DFT results

[PW91] TiHfCSi (space group #160), at 6 GPa: average DOS within approximately ±0.2 eV of the Fermi level = 0.380 states/eV per atom, ⟨vF⟩ = 4.992 10⁵ m/s
[DFT (PBEsol)] vanadium(III) oxide bromide, two-dimensional crystal: average DOS within approximately ±0.2 eV of the Fermi level = 0.791 states/eV per atom, electron spin polarization in an energy window around EF = 99.63 %
[DFT-LDA] Zr2CS MAX phase (space group P63/mmc), at 5 GPa: average DOS within approximately ±0.2 eV of the Fermi level = 0.187 states/eV per atom
[WC] MnZn3 (space group #221) (remark: not the ground state): average DOS within approximately ±0.2 eV of the Fermi level = 0.545 states/eV per atom, ⟨vF⟩ = 4.671 10⁵ m/s, electron spin polarization in an energy window around EF = -10.59 %, largest atomic spin magnetic moment = 2.461 μ_B; vs lab value: MnZn3 (α): ordered moment = 2.5 μB (for Mn, neutron diffraction)
[DFT (PBEsol)] In2B2SbP3 (space group #42): average DOS within approximately ±0.2 eV of the Fermi level = 0.400 states/eV per atom
[DFT (PBEsol)] Sr2RuSnO6 (space group #12), +1% uniaxial strain along [100], other dimensions held: average DOS within approximately ±0.2 eV of the Fermi level = 0.492 states/eV per atom, electron spin polarization in an energy window around EF = -99.29 %, largest atomic spin magnetic moment = 1.373 μ_B, strain energy per atom = 0.869 meV per atom, σ (uniaxial, tension positive) = 2.531 GPa
[DFT (PBEsol)] Pb2NCl (space group R-3m), at 3 GPa: average DOS within approximately ±0.2 eV of the Fermi level = 0.131 states/eV per atom
[DFT (PBE)] LaMnFe (space group Imma): average DOS within approximately ±0.2 eV of the Fermi level = 1.129 states/eV per atom, electron spin polarization in an energy window around EF = -26.35 %, largest atomic spin magnetic moment = 2.530 μ_B
[DFT (PBE)] T′-phase praseodymium cuprate, -0.5% biaxial strain in the (001) plane: average DOS within approximately ±0.2 eV of the Fermi level = 1.746 states/eV per atom, electron spin polarization in an energy window around EF = 95.67 %, largest atomic spin magnetic moment = 1.714 μ_B, strain energy per atom = 0.961 meV per atom, average of the two in-plane principal stresses (tension taken as positive) = -1.909 GPa; vs lab value: unstrained Pr2CuO4 (I4/mmm): ordered moment = 0.4 μB (for Cu, neutron diffraction)
[WC] NbWIr6 (space group #187), +2% uniaxial strain along [0001], other dimensions held: average DOS within approximately ±0.2 eV of the Fermi level = 0.474 states/eV per atom
[SCAN] ZrRuBi (space group #189): average DOS within approximately ±0.2 eV of the Fermi level = 0.611 states/eV per atom
[DFT (PBEsol)] Ag2FBr (space group Amm2) (remark: doubtful: the cell's symmetry or starting geometry may have kept it from a lower structure): average DOS within approximately ±0.2 eV of the Fermi level = 0.099 states/eV per atom
[r2SCAN meta-GGA] thorium digermanide (space group #141), -0.75% biaxial strain in the (001) plane: average DOS within approximately ±0.2 eV of the Fermi level = 0.466 states/eV per atom, strain energy per atom = 0.619 meV per atom, average of the two in-plane principal stresses (tension taken as positive) = -0.885 GPa
[rev-vdW-DF2] Ti2S3Se (space group #156), on the lattice of Mo2S3Se: average DOS within approximately ±0.2 eV of the Fermi level = 0.317 states/eV per atom
[DFT (PBEsol)] Cd3SSe2 (space group #139) (remark: doubtful): average DOS within approximately ±0.2 eV of the Fermi level = 0.145 states/eV per atom
[SCAN] strontium digallide (space group #191), -4.5% uniaxial strain along [1-100], other dimensions held: average DOS within approximately ±0.2 eV of the Fermi level = 0.382 states/eV per atom, ⟨vF⟩ = 6.283 10⁵ m/s, σ (uniaxial, tension positive) = -6.378 GPa